How well do first-principles methods describe ThCr2Si2-type LaCo2P2?

### Net moment
| source | value | notes |
|---|---|---|
| DFT-LDA | 0.115 μB/atom | calculated |
| HSE | 0.359 μB/atom | calculated |
| r²SCAN+SOC | 0.257 μB/atom | calculated |
| MN15-L | 0.502 μB/atom | calculated |
| r²SCAN | 0.227 μB/atom | calculated |
| GGA-PBE | 0.178 μB/atom | calculated |
| GGA-PBEsol | 0.167 μB/atom | calculated |
| WC | 0.175 μB/atom | calculated |
| AM05 | 0.192 μB/atom | calculated |
| vdW-DF-C09 | 0.202 μB/atom | calculated |
| RPBE | 0.168 μB/atom | calculated |
| lab | 0.184 μB/atom | at 2 K, from Arrott plots of the magnetisation, on a single crystal |
| lab | 0.16 μB | saturation moment per atom |
| lab | 0.156 μB | saturation moment per atom, tetragonal, magnetic measurement |

### Band gap
| source | value | notes |
|---|---|---|
| vdW-DF-C09 | 0.00 eV | calculated |
| GGA-PBE | 0.00 eV | calculated |
| AM05 | 0.00 eV | calculated |
| HSE | 0.00 eV | calculated |
| RPBE | 0.00 eV | calculated |
| r²SCAN+SOC | 0.00 eV | calculated |
| DFT-LDA | 0.00 eV | calculated |
| r²SCAN | 0.00 eV | calculated |
| PBEsol+DMFT | 0.00 eV | calculated |
| MN15-L | 0.00 eV | calculated |
| GGA-PBEsol | 0.00 eV | calculated |
| WC | 0.00 eV | calculated |
| lab | 0 eV | a metal, no gap |

### Lattice constant a
| source | value | notes |
|---|---|---|
| GGA-PBE | 3.783 Å | calculated |
| r²SCAN | 3.804 Å | calculated |
| GGA-PBEsol | 3.727 Å | calculated |
| lab | 3.815 Å | - |
| lab | 3.814 Å | tetragonal layered ThCr2Si2-type, powder, diffraction |